{"formula": "alpha-GaAsO4", "xc": "r2SCAN0, Reuss's bound, as under hydrostatic pressure", "bulk elastic modulus [GPa]": 35}
{"formula": "α-CuInSe2", "expt.": "shear modulus 21.81 GPa (polycrystal, 295 K, from pulse-echo speeds of sound), Young's modulus 68.8 GPa (chalcopyrite, ultrasound), Poisson's ratio 0.35 (polycrystal, 295 K, from pulse-echo speeds of sound)", "xc": "rVV10", "isotropic shear modulus [GPa]": 19.6, "effective isotropic Young modulus Y [GPa]": 52.4, "isotropic transverse contraction ratio": 0.337, "elastic stiffness coefficient c11 [GPa]": 68.7, "elastic stiffness coefficient c12 [GPa]": 46.1, "elastic stiffness coefficient c13 [GPa]": 46.0}
{"formula": "Cs2W3O9(TeO3)", "sg": "P63", "expt.": "volume 16.03 Å³/atom (296 K, diffraction)", "xc": "MS2", "atomic volume [Å³ per atom]": 16.2}
{"formula": "inverse spinel CuFe2O4", "sg": "Imma, No. 74", "xc": "r2SCAN+rVV10", "cohesion energy [eV per atom]": 5.06}
{"formula": "Mg10Si3O14(OH)4", "sg": "Pnn2, No. 34", "expt.": "Mg10Si3O14(OH)4 (superhydrous B, Pnnm): formation enthalpy -9328 kJ/mol, or -2.762 eV/atom (298 K, drop-solution calorimetry)", "xc": "rev-vdW-DF2", "heat of formation [eV per atom]": -2.63}
{"formula": "CuCd(SeO3)2", "sg": "P21/c, No. 14", "xc": "LAK", "net magnetic moment μ [μB per atom]": 0.10}
{"formula": "spinel CdCr2S4", "expt.": "a = 10.21 Å (spinel)", "xc": "GGA-PBE", "a-axis length [angstrom]": 10.309}
{"formula": "LaOs2", "sg": "P63/mmc", "xc": "BEEF-vdW", "heat of formation [eV per atom]": -0.07}
{"formula": "Rb5Li6B11O22", "sg": "C2", "xc": "r2SCAN+D4", "heat of formation [eV per atom]": -2.52}
{"formula": "eta-TiNi3", "sg": "P63/mmc", "expt.": "a = 5.11, c = 8.32 Å (DO24)", "xc": "r2SCAN+D4", "a-axis length [angstrom]": 5.040, "cell length c [angstrom]": 8.216}
{"formula": "ErBiW2O9", "sg": "Pnma, No. 62", "case": "structure from r2SCAN relaxation", "xc": "HSE06", "remark": "4f levels left out", "theoretical minimum vertical gap between the valence and conduction bands [eV]": 4.36}
{"formula": "Nb5Ga3", "sg": "I4/mcm, No. 140", "expt.": "formation enthalpy -212 kJ/mol (give or take 0.018, by direct synthesis calorimetry)", "xc": "GGA-PBEsol", "heat of formation [eV per atom]": -0.37}